Computed values

Calculations on rhombohedral ordered Ga₀.₅Al₀.₅P (R3m) (1.5 GPa) with r²SCAN yield a mean atomic volume of 20.3 Å3/atom. Calculations on trigonal Rb₂LiRhBr₆ (P-3m1) (in the Rb₂LiRhCl₆ lattice) with HSE06@PBE yield a computed band-gap energy of 2.63 eV. Calculations on an ultrathin sheet of ordered Ge₀.₅Sn₀.₅I₂ (biaxially strained in plane by +1.5%) with PBE (remark: doubtful) yield a directionally averaged hole effective mass (harmonic mean) of 0.933 m0. Calculations on an ultrathin sheet of ZrS₂ (zirconium disulfide) with LDA (remark: without LO-TO splitting) yield a highest optical phonon frequency at Γ of 348 cm⁻¹. With GFN1-xTB (tight binding), we obtain for Nb (niobium) a mean atomic volume of 19.1 Å3/atom. Measurements on it find a volume of 18.07 Å³/atom (diffraction). Calculations on trigonal tellurium (P3₁21) ((0001) biaxial strain, ε = -2.4%) with RPBE yield a computed band-gap energy of 0.00 eV. Experimentally, unstrained Te (P3221) has a band gap of 0.33 eV (single crystal, 10 K, absorption edge fitted with exciton theory). With SCAN, we obtain for tetragonal HfWO₄ (P4/mmm) a density of states within about 0.2 eV of the Fermi energy of 0.621 states/eV per atom. Calculations on GaNiO3 (R-3) with PBEsol (remark: not the ground state) yield a mean atomic volume of 9.3 Å3/atom.